DFT results

Q: What does PBEsol give for the (100) surface of In2Al3As5 (I-4m2) (4.1 Å film)?
A: The surface energy σ is 0.6 J/m2.

Q: What does HSE06@PBE give for a neutral Cl-on-Sn antisite in vacancy-ordered double perovskite Rb2SnCl6 (Fm-3m) (36-atom cell) (remark: doubtful)?
A: The calculated largest energy gap near the Fermi level is 1.389 eV.
As measured, undoped Rb2SnCl6 (Fm-3m) has an optical gap of 4.42 eV (powder, diffuse reflectance).

Q: What does PET-OMat-S (machine-learned potential) give for PtNiGeSi (Pmc2₁)?
A: The Hill shear modulus is 57.30 GPa, the Young's modulus E in the Hill approximation is 152.4 GPa, the polycrystalline Poisson's ratio ν (Hill average) is 0.330, the polycrystalline longitudinal elastic wave velocity vl is 4.716 km/s, the polycrystalline shear wave velocity is 2.378 km/s and the Debye temperature (elastic) is 325.4 K.

Task: estimate the LDA result for Hf₂TiSiO₈ (I4̄m2).
Answer: ε(0) 16

Q: What does PBE+D3(BJ) give for a (110)-oriented surface of aluminum arsenide (AlAs) (6.1 Å thick)?
A: The IP is 5.3 eV.
Experimentally, AlAs (F-43m) has an ionisation energy of 6 eV.

Q: What does PBE give for a neutral N vacancy (V_N) in NbMoCN (P3m1) (36-site supercell)?
A: The average displacement of first-nearest-neighbor atoms away from the defect site is 0.077 Å and the displacement d_max of the most displaced host atom is 0.109 Å.

Q: What does PBEsol give for a Cl atom occupying a S lattice site (Cl_S) (site 4 of 8) in cadmium zinc sulfide (Cd₃Zn₅S₈) (P3m1) (with 4.17% chlorine) (remark: doubtful)?
A: The net spin magnetisation per cell is 0.473 Bohr magnetons and the max. atomic spin moment ms is 0.016 Bohr magnetons.

Q: What does BLYP give for a Pd atom occupying a Ni lattice site (Pd_Ni) (site 1 of 2) in platinum nickel silicide (PtNi₃Si₈) (P4/mmm) (1 in every 6 substituted)?
A: The DOS within ~0.4 eV of EF is 0.302 states/eV per atom.

Task: estimate the PET-OMat-S (machine-learned potential) result for Hf₂Ti₄C₃N₃ (Cm).
Answer: bulk modulus B 249 GPa

Task: estimate the r²SCAN result for neutral Ge on the Si site (Ge_Si) in SnGe₄Si (P3m1) (24-site supercell).
Answer: DOS within ~0.4 eV of EF 0.053 states/eV per atom

Q: What does PBE give for indium gallium aluminum phosphide (In₅GaAl₂P₈) (Amm2)?
A: The volumetric mass density is 4.059 g cm⁻³, the nearest-neighbor distance averaged over all atoms is 2.448 Å, the lattice parameter a is 8.174 Å, the cell length b is 8.175 Å, the c is 11.58 Å and the average distance from Ga to its 4 nearest neighbors is 2.422 Å.

Task: estimate the r2SCAN+rVV10 result for a 2D sheet of BP (P6₃/mmc) (2L).
Answer: mh* (harmonic average over directions) 0.144 m_e

Q: What does PW91 give for a (010)-oriented surface of MnP-type CoAs (3.4 Å thick)?
A: The DOS within ~0.4 eV of EF is 0.730 states/eV per atom.

Task: estimate the MACE-MPA-0 (machine-learned potential) result for tin germanide (SnGe₃) (P3m1).
Answer: atomic volume 26 A^3/atom

Task: estimate the PBE+D3(BJ) result for a 2D sheet of TlGaSeTe (R3m) (4L).
Answer: calculated band-gap energy 0.0 eV

Q: What does HSE06 give for neutral Ga on the Al site (Ga_Al) in GaAlAsSb (P3m1) (36-site supercell)?
A: The calculated largest energy gap near the Fermi level is 0.971 eV and the calculated energy separation between the highest filled and lowest empty states is 0.971 eV.

Task: estimate the optB88-vdW result for a sheet of HfPtSe2Te2 (Pm) (1 layer) (remark: doubtful: it includes the strain energy of another functional's geometry).
Answer: E_form -0.6 eV atom⁻¹

Task: estimate the PBE result for a neutral C interstitial in YSi2 (P6/mmm) (24-atom cell, Y-rich) (remark: doubtful: it includes the strain energy of another functional's geometry).
Answer: energy of formation 1.7 eV

Task: estimate the PBE result for a Co atom occupying a Si lattice site (Co_Si) in SiGe (C2/c) (1 in every 16 substituted) (remark: doubtful).
Answer: net spin magnetisation per cell 0.333 Bohr magnetons and max. atomic spin moment ms 0.219 Bohr magnetons

Task: estimate the WC result for a 2D sheet of MnPtSe₃S.
Answer: calculated band-gap energy 0.4 eV

Task: estimate the PBE result for a neutral Se vacancy (V_Se) in a sheet of tungsten selenide (WSe₂) (36-site supercell).
Answer: IP 5.1 eV

Q: What does PBE give for a neutral N vacancy (V_N) (next to 1 Al, 1 Ga and 4 Sc) in scandium aluminum gallium nitride (Sc₂AlGaN₄) (P4/mmm) (32-site supercell)?
A: The average displacement of first-nearest-neighbor atoms away from the defect site is 0.018 Å and the displacement d_max of the most displaced host atom is 0.286 Å.

Task: estimate the r²SCAN result for calcium silver arsenide (CaAgAs) (P6̄2m).
Answer: atomic volume 21 A^3/atom
Experimentally, CaAgAs (P-62m) has a volume of 21.32 Å³/atom (diffraction).

Task: estimate the LDA result for Pt₄S₃Se₅ (P3m1) (remark: doubtful).
Answer: DOS within ~0.4 eV of EF 0.234 states/eV per atom

Task: estimate the r²SCAN result for a Ge atom occupying a Si lattice site (Ge_Si) (9-fold site) in barium magnesium silicide (BaMg₄Si₃) (P4/mmm) (with 16.7% germanium).
Answer: DOS within ~0.4 eV of EF 0.126 states/eV per atom

Task: estimate the PBEsol result for a (001)-oriented surface of ZrNF (P2₁/c) (7.9 Å thick).
Answer: surface energy σ 2.1 J/m2

Q: What does WC give for a neutral Li interstitial in Cu2O (Cmme) (under +2.4% of biaxial strain in the (110) plane, 24-atom cell, O-rich) (remark: doubtful: it includes the strain energy of another functional's geometry)?
A: The energy of formation is -0.2 eV.

Q: What does PBE give for a (100)-oriented surface of yttrium nickel silicide (YNi₂Si₂) (I4/mmm) (6.0 Å thick)?
A: The DOS within ~0.2 eV of EF is 0.680 states/eV per atom.

Q: What does PBE give for a (100) film of ZrO2 (about 9 Å thick, with Sn for the outermost Zr)?
A: The IP is 5.7 eV.

Q: What does PBE give for the (110) surface of zinc-blende GaAs (F-43m) (18.4 Å film)?
A: The surface energy σ is 0.6 J/m2.
Experimentally, it has a surface energy of 0.86 J/m² (zinc-blende, (110) face).

Q: What does PBE+rVV10L give for a 2D sheet of WMo₂S₄Te₂?
A: The calculated band-gap energy is 1.5 eV.

Q: What does LDA give for SnGe2 (P-3m1) (remark: doubtful)?
A: The DOS within ~0.4 eV of EF is 0.148 states/eV per atom.